formula	space group	method	remark	Debye temperature derived from elastic moduli [K]	measured
AgHgSCl	#51	PET-OMat-S (machine-learned potential)	-	113.3	-
Li₃Ta₂NbCo₃Al₃	#44	HSE	-	533.2	-
Sr3Al2O6	I4/mmm	GGA-PBEsol	-	550.2	-
BaPdO₃	#12	GGA-PBEsol	-	296.0	-
V₂In	#139	GGA-PBEsol	-	454.3	-
Fe₃Pd₄Ni₂	#12	SevenNet-0 (machine-learned potential)	-	273.4	-
TiSnS₃Se	#44	GGA-PBEsol	-	263.2	-
LaPd	#11	r²SCAN	-	172.8	-
La₃Pt₄Ga₄	#71	PET-MAD-S 1.6 (machine-learned potential)	-	152.3	-
AlHfNbO₆	#102	GGA-PBEsol	-	612.1	-
ordered LiAl₀.₅Ga₀.₅Te₂	#82	PET-MAD-S 1.6 (machine-learned potential)	-	194.5	-
ordered Cd₀.₈Zn₀.₂S₀.₈Te₀.₂	#44	GGA-PBEsol	-	214.0	-
Sr₄Ca₄MgAg₃	#1	PET-OMat-S (machine-learned potential)	-	162.3	-
ScZnSn	#62	GGA-PBEsol	-	289.9	-
SrNiCu2	R-3m	GGA-PBEsol	-	285.4	-
Ir₄MgCd₂Si	#38	MACE-MPA-0 (machine-learned potential)	doubtful: it relaxed to a cell whose proportions differ from the given one's by over 8%	285.7	-
TiP₄	#65	r²SCAN	-	572.2	-
B3NPAs	Cm	GGA-PBEsol	-	785.7	-
Ir₂AuZn₃	#10	HSE	-	323.6	-
LuS₂	#12	GGA-PBEsol	-	285.6	-
SrGaAlSe₄	#125	GGA-PBEsol	-	236.9	-
Cs₃Bi₃S₃Te₂Se	#8	HSE	-	171.8	-
lithium thiogallate	#122	GGA-PBEsol	-	325.0	-
TaPtSi	#11	r²SCAN	-	333.1	TaPtSi (Pnma): Debye temperature = 318 K (polycrystal, calorimetric, low-temperature specific heat)